Computed values

crystal; space group; expt.; theory; remark; result
NH4GeF3; R3m; -; r2SCAN; -; ΔEf -1.38 eV atom⁻¹
K2InBrCl2; Immm; -; optB86b-vdW; -; calculated band-gap energy 2.83 eV
SnGeS3; Cc; SnGeS3 (P21/c): highest zone-centre phonon 432 cm⁻¹ (single crystal, 4.2 K, unpolarised Raman scattering); r²SCAN+rVV10; without LO-TO splitting; maximum zone-center phonon frequency (no LO-TO splitting) 429 cm-1
HgIn2Se4 (mercury indium selenide); Pc; HgIn2Se4 (I-4): volume 28.00 Å³/atom (diffraction); r²SCAN+rVV10; -; V/N 28.5 Å³ per atom
LiNbRhGa; F-43m; -; r²SCAN+rVV10; -; V/N 14.1 Å³ per atom
PbHg2SeS2; P1; -; HSE06+D3; -; calculated band-gap energy 1.88 eV
Ag2InS2I; Pnma; -; r²SCAN+rVV10, at 0 K, by one route; -; spontaneous electric polarisation (Ps) 0.0 μC/cm²
wurtzite boron nitride; -; "density 3.48 g/cm³ (wurtzite, 300 K); BN (F-43m): cohesive energy 6.76 eV per atom (with the zero-point energy taken out)"; r2SCAN; -; "crystal density 3.49 g cm⁻³; energy relative to the most stable decomposition products 78 meV per atom; cohesive energy per atom 6.79 eV atom⁻¹"